Calculated properties

Task: estimate the MACE-MPA-0 (machine-learned potential) result for Sc3Au2Zn (P4/mmm).
Answer: atomic volume 19.4 A^3/atom

Q: What does DFT (r2SCAN) give for ScIr2Ga4 (R-3m)?
A: The atomic volume is 16.0 A^3/atom.

Task: estimate the DFT-PBEsol result for Al2In2PAsSb2 (Fmm2) (+1% uniaxial strain parallel to [100]).
Answer: atomic volume 27.8 A^3/atom

Q: What does mBEEF give for NbVMo2 (F-43m)?
A: The atomic volume is 15.3 A^3/atom.

Q: What does PET-OMAD-S+D3(BJ) (machine-learned potential) give for MgY2Se4 (R-3m)?
A: The atomic volume is 28.5 A^3/atom.

Q: What does rVV10 give for HgP2 (P-3m1)?
A: The atomic volume is 24.2 A^3/atom.

Task: estimate the DFT-PBEsol result for Rb3K3Hg3TeSe2 (Imm2).
Answer: atomic volume 33.3 A^3/atom

Task: estimate the PET-OMat-S (machine-learned potential) result for CoCuGa2 (I-4m2).
Answer: atomic volume 12.9 A^3/atom

Q: What does LAK give for LiRh2Al (Fm-3m)?
A: The atomic volume is 13.1 A^3/atom.

Q: What does hybrid DFT (HSE06) give for HgCd5S4Te2 (R3)?
A: The atomic volume is 28.6 A^3/atom.

Q: What does HSEsol give for CaNb2O6 (C2/m)?
A: The atomic volume is 13.4 A^3/atom.
In experiments on CaNb2O6 (Pbcn), the volume is 12.41 Å³/atom (diffraction).

Task: estimate the DFT (r2SCAN) result for CsYTeSe (R3m).
Answer: atomic volume 36.1 A^3/atom